{"compound": "L12 Ag3In", "system": "point defect Ni(Ag), 16.7% Ni-doped", "method": "r2SCAN", "average distance from the dopant site to its 12 nearest neighbors [Å]": 2.906, "volumetric strain based on volume per atom [%]": -5.468}
{"compound": "HfTa4C3N", "space_group": "No. 8", "method": "PET-OMAD-S (machine-learned potential)", "E_f [eV per atom]": -0.9}
{"compound": "Hf2SnS5Se", "space_group": "Cm", "system": "sheet, 1 layer", "method": "r2SCAN+D3(BJ)", "average nearest-neighbor distance [Å]": 2.549, "thickness between the outermost atoms [Å]": 3.212, "lattice parameter along the a axis [Å]": 3.663, "unit-cell edge length b [Å]": 19.12}
{"compound": "MgFe6P4", "space_group": "P-6m2", "system": "As substituting for P (6-fold site), 1 in 12", "method": "vdW-DF-C09", "remark": "doubtful: it includes the strain energy of another functional's geometry", "energy of substitution [eV]": 1.4}
{"compound": "WAl5", "space_group": "P6322", "method": "HSE12s", "electronic density of states near the Fermi level (within about 0.4 eV) [states/eV per atom]": 0.141}
{"compound": "HT-TiPtGe", "space_group": "Pnma", "system": "(001) surface, 7.5 Å film", "method": "PBEsol", "specific surface energy [J m⁻²]": 2.1}
{"compound": "Cu2Al2SSe3", "space_group": "No. 5", "method": "r2SCAN", "E_f [eV per atom]": -0.8}
{"compound": "Ba2CuGa7", "space_group": "No. 21", "system": "point defect Zn(Ga) (site 1 of 5), substituted fraction x = 1/21", "method": "r2SCAN", "energy of substitution [eV]": 0.3}
{"compound": "Fe2CoPdNi2", "space_group": "C2/m", "system": "(100) surface, 3.8 Å film", "method": "EAM (force field)", "specific surface energy [J m⁻²]": 1.9}
{"compound": "Nb2Mo3Si10", "space_group": "No. 69", "method": "PET-OMat-S (machine-learned potential)", "volume [A^3/atom]": 14}
{"compound": "Ir2Co5", "space_group": "R-3m", "system": "(11-20) surface, 6.5 Å film", "method": "r2SCAN", "electronic density of states near the Fermi level (within about 0.2 eV) [states/eV per atom]": 0.973, "spin polarization around the Fermi energy [%]": -47.07, "largest on-site spin moment [μB]": 2.089}
{"compound": "La2MnIr3Si4", "space_group": "No. 21", "system": "point defect Al(Si) (site 3 of 3), substituted fraction x = 1/12", "method": "HSE06", "remark": "doubtful", "energy of substitution [eV]": 0.7}
{"compound": "NiSn2", "space_group": "Fm-3m", "system": "neutral Sn interstitial, 24-atom cell, Sn-rich", "method": "rev-vdW-DF2", "remark": "doubtful: it includes the strain energy of another functional's geometry", "formation energy E_f [eV]": 4.0}
{"compound": "tetragonal zinc orthotitanate", "system": "point defect Co(Zn) (6-fold site), substituted fraction x = 1/8", "method": "PBEsol", "energy of substitution [eV]": 1.6}
{"compound": "In2Al3P4Sb", "space_group": "No. 160", "method": "PET-MAD-S 1.6 (machine-learned potential)", "isotropic shear modulus μ (Hill approximation) [GPa]": 34.12, "isotropic Young's modulus in the Voigt–Reuss–Hill (VRH) scheme [GPa]": 87.34, "elastic constant C11 [GPa]": 115.3, "elastic constant C12 [GPa]": 43.87, "elastic constant C13 [GPa]": 35.83, "elastic constant C33 [GPa]": 134.2}
{"compound": "ScFeIrRh (110)", "space_group": "No. 216", "system": "8.7-Å-thick slab", "method": "r2SCAN", "electronic density of states near the Fermi level (within about 0.2 eV) [states/eV per atom]": 0.502, "spin polarization around the Fermi energy [%]": -40.59, "largest on-site spin moment [μB]": 3.419}
{"compound": "MgYSc", "space_group": "No. 129", "method": "PET-MAD-S 1.6 (machine-learned potential)", "elastic constant C44 [GPa]": 37.23, "νH": 0.327, "longitudinal wave velocity of the polycrystalline aggregate [km/s]": 4.446, "transverse wave speed cT in a polycrystalline solid [km/s]": 2.257, "ΘD (elastic) [K]": 250.6}
{"compound": "FeCuO3", "space_group": "R-3", "method": "r2SCAN", "remark": "not the ground state", "lattice parameter along the a axis [Å]": 4.845, "unit cell dimension c [Å]": 13.71}
{"compound": "ScZrS (100)", "space_group": "No. 129", "system": "7.2-Å-thick slab", "method": "SG4", "electronic density of states near the Fermi level (within about 0.2 eV) [states/eV per atom]": 1.229}
{"compound": "NbAsTe", "space_group": "No. 12", "method": "HSE06", "calculated energy band gap [eV]": 0.0}
{"compound": "TaWMo", "space_group": "I4mm", "system": "(110) surface, 13.5 Å film", "method": "r2SCAN", "specific surface energy [J m⁻²]": 3.2}
{"compound": "ZrSnO4 (100)", "space_group": "No. 119", "system": "4.0-Å-thick slab", "method": "r2SCAN+D3(BJ)-ATM", "electron affinity [eV]": 4.6}
{"compound": "K4Ca4As3P", "space_group": "I4mm", "method": "MACE-MPA-0 (machine-learned potential)", "bulk modulus B [GPa]": 24}
{"compound": "Co", "space_group": "R-3m", "method": "r2SCAN", "volume [A^3/atom]": 11, "experiment": "Co (Fm-3m): volume 11.17 Å³/atom (diffraction)"}
{"compound": "C-type lutetium pyrosilicate", "system": "point defect Ba(Lu), substituted fraction x = 1/6", "method": "MACE-MPA-0 (machine-learned potential)", "energy of substitution [eV]": 3.8}
{"compound": "Fe5Rh", "system": "(100) film, about 13 Å thick", "method": "r2SCAN", "work function [eV]": 3.7}
{"compound": "HfZr5N6", "space_group": "No. 187", "system": "point defect Pb(Zr) (site 1 of 3), substituted fraction x = 1/20", "method": "PBEsol", "electronic density of states near the Fermi level (within about 0.4 eV) [states/eV per atom]": 0.268}
{"compound": "ScNbGe", "space_group": "No. 129", "method": "AM05", "volume [A^3/atom]": 19}
{"compound": "IrMoO5", "space_group": "Amm2", "system": "Al substituting for Ir, 1 in 4", "method": "PBEsol+DMFT", "largest local d moment surviving at long times in the paramagnet [μB]": 0.077, "maximum equal-time d-shell moment [μB]": 1.576}
{"compound": "Hf2SnS3Se3", "space_group": "P3m1", "system": "neutral S vacancy (site 2 of 3), 63-atom cell", "method": "optB88-vdW", "calculated maximum gap around the Fermi energy [eV]": 0.330, "calculated highest occupied to lowest unoccupied eigenvalue gap [eV]": 0.330}
{"compound": "TiNbPd14", "space_group": "Cmmm", "method": "MACE-MPA-0 (machine-learned potential)", "isotropic shear modulus μ (Hill approximation) [GPa]": 68.03, "isotropic Young's modulus in the Voigt–Reuss–Hill (VRH) scheme [GPa]": 180.4, "maximum zone-centre vibrational frequency of the computational cell [cm-1]": 220.3, "formation energy referenced to the I4/mmm phases of TiPd7 and NbPd7 [meV per atom]": -2.588, "νH": 0.326, "longitudinal wave velocity of the polycrystalline aggregate [km/s]": 4.900}
{"compound": "MgLaAg2 (10-10)", "space_group": "No. 194", "system": "8.3-Å-thick slab", "method": "WC", "calculated energy band gap [eV]": 0.0}